First-principles data

## MgCdZnSe3 (space group P3m1)
r2SCAN results
calculated direct band gap: 1.572 eV

## Ge5Si9 (space group R3m)
PBE results
remark: doubtful
⟨ε∞⟩: 14.56
n∞ (orientational average): 3.816

## FeSi-type RuSi (space group P213)
SevenNet-l3i5 (machine-learned potential) results
lowest optical phonon frequency at Γ (imaginary shown as negative): 122.9 1/cm

## TaTe2 (space group P63/mmc)
PBE+D3(BJ) results
mean atomic volume: 26 Å^3/atom
lab value: TaTe2 (C2/m): volume 26.32 Å³/atom (diffraction)

## Ta2MoC3 (space group I4/mmm), -1% uniaxial deformation along [100]
PBE results
D(E) averaged from about 0.2 eV below to about 0.2 eV above EF: 0.377 states/eV per atom
strain energy: 1.615 meV atom⁻¹
σ (uniaxial, tension positive): -4.799 GPa

## W3VS2Se6 (space group Pm)
PBE+D3(BJ) results
E_f: -0.7 eV/atom

## AgPbSn (space group Fmmm)
PBEsol results
mean atomic volume: 24 Å^3/atom

## Rb4PtPd (space group R-3m)
PET-OMat-S (machine-learned potential) results
C44: 5.73 GPa
Poisson's ratio (Voigt–Reuss–Hill average): 0.337
longitudinal acoustic velocity (polycrystalline average): 2.072 km s⁻¹
polycrystalline transverse sound velocity: 1.027 km s⁻¹
θD^el: 97.16 K

## Ga5AlN6 (space group P31m), +2% uniaxial deformation along [11-20]
PBE results
mean atomic volume: 12 Å^3/atom

## TiNbRu2 (space group Fm-3m)
r²SCAN+rVV10 results
mean carrier speed at the Fermi energy: 3.452 10⁵ m/s

## disilver sulfide (space group Cmcm), starting from the P21/c structure
PBE results
remark: doubtful: it includes the strain energy of another functional's geometry
E − E(Cmcm): 0.30 meV atom⁻¹

## LaRe2SiC (space group Cmcm)
PW91 results
D(E) averaged from about 0.2 eV below to about 0.2 eV above EF: 0.500 states/eV per atom